Calculated properties

A random alloy of Sc0.5Np0.5N (Fm-3m) was studied in r²SCAN, where its formation energy from the elements equals -1.80 eV atom⁻¹.

Within r²SCAN+rVV10, a random substitutional alloy of AlSb0.255P0.745 (No. 216) is found to have a formation energy from the elements of -0.56 eV atom⁻¹.

Within r²SCAN, a random substitutional alloy of V2.25Fe0.75Se4 (No. 12) is found to have a formation energy from the elements of -0.85 eV atom⁻¹.

SrTl2O2 (No. 166) was studied in r²SCAN+rVV10, where its formation energy from the elements equals -1.66 eV atom⁻¹.

A random substitutional alloy of Ni0.75Mg1.25V2O7 (No. 14) was studied in r²SCAN+U, where its formation energy from the elements equals -2.43 eV atom⁻¹.

Within r²SCAN, Ca2RuO4 (Pbca) is found to have a formation energy from the elements of -2.38 eV atom⁻¹.

A random alloy of Ga0.889In0.111Sb (F-43m) was studied in r²SCAN+rVV10, where its formation energy from the elements equals -0.20 eV atom⁻¹.

A random substitutional alloy of Cr0.5V0.5B (No. 63) was studied in r²SCAN, where its formation energy from the elements equals -0.67 eV atom⁻¹.

A random substitutional alloy of Al0.5Hf0.5B2 (No. 191) was studied in r²SCAN, where its formation energy from the elements equals -0.48 eV atom⁻¹.

ordered PbZr0.75Ti0.25O3 (No. 8) was studied in r²SCAN, where its formation energy from the elements equals -2.66 eV atom⁻¹.

Within r²SCAN+rVV10, manganese ditelluride (MnTe2) (No. 164) is found to have a formation energy from the elements of -0.41 eV atom⁻¹. Measurements on MnTe2 (Pa-3) find a formation enthalpy of -30 kcal/mol, or -0.434 eV/atom (298 K).

Within r²SCAN+rVV10, BaAg2SiSe4 (I-42m) is found to have a formation energy from the elements of -0.92 eV atom⁻¹.

Within r²SCAN, a random substitutional alloy of Zn0.875Mg0.125GeO3 (No. 148) is found to have a formation energy from the elements of -1.83 eV atom⁻¹.

Ti5La5O17 (No. 58) was studied in r²SCAN, where its formation energy from the elements equals -3.62 eV atom⁻¹.

Within r²SCAN+rVV10, a random substitutional alloy of Cu2GeTe0.733Se2.267 (No. 44) is found to have a formation energy from the elements of -0.23 eV atom⁻¹.

Within r²SCAN+rVV10, a random substitutional alloy of CdGeAsP (No. 122) is found to have a formation energy from the elements of -0.14 eV atom⁻¹.

A random alloy of Zr5Ge2.25Ga0.75 (P63/mcm) was studied in r²SCAN, where its formation energy from the elements equals -0.81 eV atom⁻¹.

CrLiBr4 (No. 10) was studied in r²SCAN+U+rVV10, where its formation energy from the elements equals -1.22 eV atom⁻¹.

GdAl2Si2 (P-3m1) was studied in r²SCAN, where its formation energy from the elements equals -0.41 eV atom⁻¹.

A random alloy of Ta2V0.25Cr0.75O6 (P42/mnm) was studied in r²SCAN+U, where its formation energy from the elements equals -2.94 eV atom⁻¹.

Ta5Te2 (I4/mmm) was studied in r²SCAN+rVV10, where its formation energy from the elements equals -0.22 eV atom⁻¹.

Within r²SCAN, a random alloy of Nb0.5Cr1.5AlC (P63/mmc) is found to have a formation energy from the elements of -0.19 eV atom⁻¹.

A random substitutional alloy of Ta0.5Cr1.5AlC (No. 194) was studied in r²SCAN, where its formation energy from the elements equals -0.19 eV atom⁻¹.

Within r²SCAN+rVV10, a random substitutional alloy of In0.378Ga0.622As (No. 216) is found to have a formation energy from the elements of -0.39 eV atom⁻¹.

Within r²SCAN+rVV10, germanium diselenide (GeSe2) (No. 43) is found to have a formation energy from the elements of -0.29 eV atom⁻¹. In experiments on GeSe2 (P21/c), the formation enthalpy is -102 kJ/mol (by combustion calorimetry in fluorine).

Within r²SCAN, a random alloy of Ti1.167Nb3.833Te4 (I4/m) is found to have a formation energy from the elements of -0.55 eV atom⁻¹.

Within r²SCAN+rVV10, Pt2TeS6 (No. 162) is found to have a formation energy from the elements of -0.20 eV atom⁻¹.

Within r²SCAN, WCu2O4 (No. 2) is found to have a formation energy from the elements of -1.49 eV atom⁻¹.

Within r²SCAN+rVV10, a random alloy of Pb0.75Mn0.25S (Fm-3m) is found to have a formation energy from the elements of -0.72 eV atom⁻¹.

A random substitutional alloy of Cd0.371Zn0.629Te (No. 216) was studied in r²SCAN+rVV10, where its formation energy from the elements equals -0.52 eV atom⁻¹.

Within r²SCAN+rVV10, Cs2GeSe3 (No. 12) is found to have a formation energy from the elements of -1.07 eV atom⁻¹.

Within r²SCAN, a random substitutional alloy of Lu0.625Gd0.375TaO4 (No. 13) is found to have a formation energy from the elements of -3.52 eV atom⁻¹.